- Li8Cu in I4/mmm, +2% biaxial strain in the (100) plane: r²SCAN (remark: doubtful) lattice constant c 4.214 Å, shortest distance from Cu to its first shell of neighbours 2.768 Å, longest distance from Cu to its first shell of neighbours 2.855 Å
- KPtO6I in P312: PBEsol lattice constant c 5.996 Å, density 5.415 g/cm³
- trigonal RbNiO6I in P312, #149: HSE06 lattice constant c 6.471 Å, density 4.455 g/cm³, mean distance to the nearest neighbour 1.978 Å, shortest distance from Rb to its first shell of neighbours 2.878 Å, longest distance from Rb to its first shell of neighbours 2.878 Å
- LaCrO3 in R-3c, +1.5% biaxial strain in the (10-10) plane: PBEsol lattice constant c 13.32 Å, density 6.934 g/cm³, mean distance to the nearest neighbour 2.045 Å, shortest distance from La to its first shell of neighbours 2.406 Å, longest distance from La to its first shell of neighbours 2.844 Å, strain normal to the (10-10) plane -2.275 % [measured: unstrained LaCrO3 (Pnma): density 6770 kg/m³ (298 K, theoretical density from lattice constants); unstrained LaCrO3 (R-3c): a = 5.53, c = 13.354 Å (diffraction)]
- Ba2Ca2ZnCu in Amm2: PBEsol (remark: doubtful) lattice constant c 22.81 Å
- orthorhombic Hg2CdO3 in Cmc21, #36: PBEsol (remark: doubtful) lattice constant c 5.685 Å
- tetragonal WRhNi2 in I4/mmm, #139, -1.5% biaxial strain in the (100) plane: r²SCAN lattice constant c 7.360 Å, density 13.59 g/cm³, mean distance to the nearest neighbour 2.571 Å, shortest distance from W to its first shell of neighbours 2.568 Å, longest distance from W to its first shell of neighbours 2.626 Å, strain normal to the (100) plane 1.841 %
- triclinic C2H4FNS in P-1, #2, at 1 GPa: HSE06+D3 (remark: doubtful: two programs disagree under rev-vdW-DF2) lattice constant c 7.320 Å, shortest distance from H to its first shell of neighbours 1.012 Å, change in volume -8.325 %
- rhombohedral Cu3TaS3Te in R3m, #160, +1% uniaxial strain along [1-100]: HSE06 lattice constant c 9.406 Å, density 5.393 g/cm³, mean distance to the nearest neighbour 2.354 Å, shortest distance from Te to its first shell of neighbours 2.632 Å, longest distance from Te to its first shell of neighbours 2.654 Å, mean transverse strain -0.258 %
- tetragonal TiPt2Al5 in I4/mmm, #139, +1.2% uniaxial strain along [100]: r²SCAN lattice constant c 14.80 Å, density 7.813 g/cm³, mean distance to the nearest neighbour 2.594 Å, shortest distance from Pt to its first shell of neighbours 2.513 Å, longest distance from Pt to its first shell of neighbours 2.904 Å, mean transverse strain -0.285 %
- tetragonal Rb4HfSe4 in I-42m, #121, +0.75% biaxial strain in the (001) plane: HSE06 (remark: doubtful: two programs disagree under PBEsol) lattice constant c 13.88 Å
- rhombohedral CdCr2VO6 in R3, #146, +2% uniaxial strain along [11-20]: r²SCAN lattice constant c 13.70 Å, density 5.754 g/cm³, longest distance from O to its first shell of neighbours 2.158 Å, mean transverse strain -0.650 %
- tetragonal Nb8Ru in I4/mmm, #139, -0.5% uniaxial strain along [100]: r²SCAN lattice constant c 3.274 Å, density 8.981 g/cm³, mean distance to the nearest neighbour 2.794 Å, shortest distance from Nb to its first shell of neighbours 2.781 Å, longest distance from Nb to its first shell of neighbours 3.305 Å, mean transverse strain 0.170 %
- rhombohedral RbAmO2F2 in R-3m, #166, +2.25% biaxial strain in the (11-20) plane: PBEsol lattice constant c 20.23 Å, density 6.305 g/cm³, mean distance to the nearest neighbour 2.208 Å, shortest distance from Rb to its first shell of neighbours 2.885 Å, strain normal to the (11-20) plane -1.789 %
- rhombohedral BaCoZnAl in R3m, #160: r²SCAN (remark: doubtful) lattice constant c 17.24 Å
- trigonal NaInHfF6 in P312, #149, +3% biaxial strain in the (10-10) plane: HSE06 lattice constant c 5.912 Å, density 4.013 g/cm³, mean distance to the nearest neighbour 2.123 Å, shortest distance from In to its first shell of neighbours 2.809 Å, longest distance from In to its first shell of neighbours 2.949 Å, strain normal to the (10-10) plane -2.616 %
- KTlZn2Bi2 in P-3m1: r²SCAN (remark: doubtful) lattice constant c 10.26 Å
- tetragonal ZrNbPd12Sb2 in I4/mmm, #139, -0.8% uniaxial strain along [100]: r²SCAN lattice constant c 7.944 Å, density 11.11 g/cm³, mean distance to the nearest neighbour 2.779 Å, shortest distance from Zr to its first shell of neighbours 2.801 Å, longest distance from Zr to its first shell of neighbours 2.844 Å, mean transverse strain 0.314 %
- rhombohedral Se in R-3, at 4.5 GPa: HSE06+D3 lattice constant c 4.064 Å, density 5.713 g/cm³, change in volume -22.55 % [measured: Se (rhombohedral Se6 (cyclohexaselenium), R-3) at ambient pressure: a = 11.362, c = 4.429 Å (293 K, X-ray diffraction), density 4.71 g/cm³ (293 K, X-ray density, X-ray diffraction)]
- rhombohedral Cd4Mg3S2Se5 in R3m, #160, +1.2% biaxial strain in the (11-20) plane: HSE06 lattice constant c 67.96 Å, density 5.438 g/cm³, mean distance to the nearest neighbour 2.748 Å, shortest distance from S to its first shell of neighbours 2.661 Å, longest distance from S to its first shell of neighbours 2.800 Å, strain normal to the (11-20) plane -0.799 %
- wakefieldite (yttrium vanadate), +1% biaxial strain in the (100) plane: HSE06 lattice constant c 6.333 Å, density 4.197 g/cm³, mean distance to the nearest neighbour 1.801 Å, shortest distance from V to its first shell of neighbours 1.701 Å, longest distance from V to its first shell of neighbours 1.704 Å, strain normal to the (100) plane -0.551 % [measured: unstrained YVO4 (I41/amd): a = 7.1, c = 6.28 Å (powder XRD), density 4.22 g/cm³ (298 K)]
- hexagonal Mo4AuGeC2 in P-6m2, #187, -2.4% uniaxial strain along [11-20]: r²SCAN lattice constant c 13.00 Å, density 10.41 g/cm³, mean distance to the nearest neighbour 2.264 Å, shortest distance from Au to its first shell of neighbours 2.907 Å, longest distance from Au to its first shell of neighbours 3.120 Å, mean transverse strain 0.778 %
- tetragonal BaAu2P2 in I4/mmm, #139: r²SCAN (remark: doubtful) lattice constant c 9.842 Å
- hexagonal BaCuSb in P63/mmc, #194: PBEsol (remark: doubtful) lattice constant c 9.410 Å [measured: a = 4.614, c = 9.412 Å (BeZrSi type)]
- tetragonal La2Ni2In in P4/mbm, #127, +3.6% biaxial strain in the (100) plane: r²SCAN lattice constant c 4.008 Å, density 7.298 g/cm³, mean distance to the nearest neighbour 2.766 Å, shortest distance from La to its first shell of neighbours 2.999 Å, longest distance from La to its first shell of neighbours 3.072 Å, strain normal to the (100) plane -3.892 % [measured: unstrained La2Ni2In (tetragonal Mo2FeB2 type, P4/mbm): a = 7.645, c = 3.891 Å (single crystal, powder XRD)]
- rhombohedral CaNiF6 in R-3, #148, +1.2% biaxial strain in the (11-20) plane: HSE06 lattice constant c 14.15 Å, density 3.176 g/cm³, mean distance to the nearest neighbour 1.835 Å, shortest distance from Ca to its first shell of neighbours 2.290 Å, longest distance from Ca to its first shell of neighbours 2.300 Å, strain normal to the (11-20) plane -0.389 %
- TiNiGe in P-62m, -0.8% biaxial strain in the (10-10) plane: r²SCAN lattice constant c 3.669 Å, density 7.292 g/cm³, mean distance to the nearest neighbour 2.450 Å, shortest distance from Ni to its first shell of neighbours 2.366 Å, longest distance from Ni to its first shell of neighbours 2.943 Å, strain normal to the (10-10) plane 0.759 % [measured: unstrained TiNiGe (NiTiSi type, Pnma): density 7.11 g/cm³ (293 K, X-ray density, X-ray diffraction)]
- rhombohedral Ga2Al5P4As3 in R3m, #160, +1.5% biaxial strain in the (10-10) plane: HSE06 lattice constant c 68.38 Å, density 3.375 g/cm³, mean distance to the nearest neighbour 2.405 Å, shortest distance from As to its first shell of neighbours 2.432 Å, longest distance from As to its first shell of neighbours 2.483 Å, strain normal to the (10-10) plane -0.881 %
- rhombohedral MgBe4SSe4 in R3m, #160, +2% biaxial strain in the (10-10) plane: r²SCAN lattice constant c 47.07 Å, density 3.607 g/cm³, mean distance to the nearest neighbour 2.247 Å, shortest distance from Mg to its first shell of neighbours 2.462 Å, longest distance from Mg to its first shell of neighbours 2.620 Å, strain normal to the (10-10) plane -1.141 %
- tetragonal TaTiNb4Ge4 in P4/m, #83, +0.75% biaxial strain in the (110) plane: r²SCAN lattice constant c 3.591 Å, density 8.878 g/cm³, mean distance to the nearest neighbour 2.602 Å, shortest distance from Ti to its first shell of neighbours 2.613 Å, longest distance from Ti to its first shell of neighbours 2.637 Å, strain normal to the (110) plane -0.540 %
- hexagonal dipalladium silicide, +1% biaxial strain in the (10-10) plane: r²SCAN lattice constant c 3.536 Å, density 9.396 g/cm³, mean distance to the nearest neighbour 2.454 Å, shortest distance from Si to its first shell of neighbours 2.399 Å, longest distance from Si to its first shell of neighbours 2.718 Å, strain normal to the (10-10) plane -1.375 % [measured: unstrained Pd2Si (Fe2P type, P-62m): a = 6.528, c = 3.437 Å; unstrained Pd2Si (P-62m): density 9.59 g/cm³]
- rhombohedral SnSb2Te4 in R-3m, #166, +1.5% uniaxial strain along [1-100]: r2SCAN+rVV10 lattice constant c 41.80 Å, density 6.304 g/cm³, mean distance to the nearest neighbour 3.064 Å, shortest distance from Sb to its first shell of neighbours 3.008 Å, longest distance from Sb to its first shell of neighbours 3.195 Å, mean transverse strain -0.490 % [measured: unstrained SnSb2Te4 (hR7, R-3m): a = 4.31, c = 41.7 Å (electron diffraction); unstrained SnSb2Te4 (trigonal, R-3m): density 6.493 g/cm³ (calculated from lattice parameters)]